Computed values

NiSeO3 (Pnma), -4.5% biaxial strain in the (001) plane, other dimensions held by r²SCAN (remark: not the ground state; doubtful) → hole eff. mass (directional harmonic avg.) 1.982 m0
Nb2Se3 (P21/m), +3.6% biaxial strain in the (100) plane by r²SCAN → computed bandgap 0.0 eV [expt.: unstrained Nb2Se3 (P21/m): band gap = 0 eV (a metal, no gap)]
K2Li2SrP2 (R-3m), -3% biaxial strain in the (0001) plane by PET-MAD-S 1.6 (machine-learned potential) → V/N 30 Å³ per atom
Au6Pt5 (Immm) by AM05 → computed bandgap 0.0 eV
MnFe2Ga3 (Cmmm) by TM → average DOS within approximately ±0.2 eV of the Fermi level 0.576 states/eV per atom, spin polarization near the Fermi level -47.36 %, largest atomic spin magnetic moment 2.571 μB
Na4MgSi2Se6 (C2), -2% uniaxial strain along [100] by GGA-PBEsol (remark: doubtful) → hole eff. mass (directional harmonic avg.) 1.188 m0
KTlZn2P2 (P-3m1) by GGA-PBEsol (remark: doubtful) → direction-averaged optical dielectric constant 11.73, directionally averaged long-wavelength refractive index 3.425
MnCo3Ga2 (P-3m1), +1.2% uniaxial strain along [1-100] by r²SCAN → average DOS within approximately ±0.4 eV of the Fermi level 0.613 states/eV per atom, largest atomic spin magnetic moment 3.270 μB, strain energy 1.085 meV per atom, uniaxial stress (tension positive) 2.623 GPa
orthorhombic perovskite SrMoO3 (Imma), -1.6% biaxial strain in the (001) plane by r²SCAN → V/N 12 Å³ per atom
ScInGaTiO6 (R3), on the lattice of ScInGaCrO6 by mBEEF → magnetization M 0.1 Bohr magnetons per atom
YGaI2Cl2 (P-1), +2% biaxial strain in the (001) plane, other dimensions held by vdW-DF → computed bandgap 1.8 eV
Cu3SbTe4 (I-42m), +1% biaxial strain in the (001) plane by r²SCAN → average DOS within approximately ±0.2 eV of the Fermi level 0.301 states/eV per atom, strain energy 1.020 meV per atom, mean biaxial stress (tension positive) 0.608 GPa
MnMo (P4/nmm) by BEEF-vdW (remark: not the ground state) → heat of formation 0.1 eV atom⁻¹
Lu2RhCuGe4 (Amm2), -2% uniaxial strain along [010] by r²SCAN → average DOS within approximately ±0.2 eV of the Fermi level 0.266 states/eV per atom, strain energy 2.125 meV per atom, uniaxial stress (tension positive) -1.566 GPa
Mn2IrCo2CuAl2 (P-4m2), P-4m2 order with 100% unlike pairs by PBEsol+DMFT → largest lasting magnetic moment of any d shell in the paramagnetic regime 3.368 μB, largest instantaneous d-electron local moment 3.559 μB
ScIr2Al (Fm-3m) by optB86b-vdW → V/N 15 Å³ per atom
CaZn7O12 (Im-3) by optPBE-vdW → heat of formation -1.1 eV atom⁻¹
GaAl4As5 (I-4m2), -1% uniaxial strain along [110] by HSE06 → lattice parameter along the a axis 4.000 Å, length of lattice vector c 28.45 Å, density ρ 4.030 g/cc, avg. NN distance r_NN 2.453 Å, shortest bond length from Ga to its first coordination sphere 2.457 Å, maximum first-shell Ga–neighbour separation r_max 2.457 Å
Cr3AgO8 (C2/m) by GGA-PBEsol → optical transition energy (median) 2.572 eV
CuScSeTe (R3m), -4.5% uniaxial strain along [11-20] by r²SCAN → strain energy 8.504 meV per atom, uniaxial stress (tension positive) -2.146 GPa
Ru6CoNi3 (P4mm), -3.6% biaxial strain in the (001) plane by PET-OMat-S (machine-learned potential) → V/N 12 Å³ per atom
AgCa2GaS4 (Pmn21) by PET-MAD-S 1.6 (machine-learned potential) → wavenumber of the lowest-lying optical phonon at the Brillouin zone centre (negative if imaginary) 23.77 cm⁻¹
Al4NP2Sb (Pm), Pm order with 46% unlike pairs by r²SCAN → V/N 19 Å³ per atom
AuCd-type MoPt, -1% uniaxial strain along [100] by revTPSS → average DOS within approximately ±0.2 eV of the Fermi level 0.722 states/eV per atom, mean Fermi velocity ⟨v_F⟩ 3.713 10⁵ m/s
Sr2NiH4 (I4/mmm) by GGA-PBEsol → heat of formation -0.4 eV atom⁻¹
CsSe3 (P-1), +2.4% uniaxial strain along [001], other dimensions held by PBE0 → computed bandgap 2.5 eV
Fe3Ni (Immm), at 4 GPa by PBEsol+DMFT → largest lasting magnetic moment of any d shell in the paramagnetic regime 1.860 μB, largest instantaneous d-electron local moment 2.382 μB
TiNbO4 (I-4m2) by GGA-PBEsol → magnetization M 0.1 Bohr magnetons per atom
C30H18 (C2/c), at 4 GPa by r²SCAN+D3(BJ) → V/N 8 Å³ per atom [expt.: C30H18 (C2/c) at ambient pressure: volume = 10.65 Å³/atom (296 K, diffraction)]
VW3Se8 (Pmm2), -0.5% biaxial strain in the (010) plane by r²SCAN+D3(BJ) → maximum first-shell Se–neighbour separation r_max 2.529 Å, lattice strain perpendicular to the (010) planes 0.214 %
W2MoSe4Te2 (P3m1), +1.5% biaxial strain in the (0001) plane by HSE06+D3 → lattice strain perpendicular to the (0001) planes -0.527 %
Sc2Rh4TlAl (P4/mmm) by rev-vdW-DF2 → average DOS within approximately ±0.2 eV of the Fermi level 0.234 states/eV per atom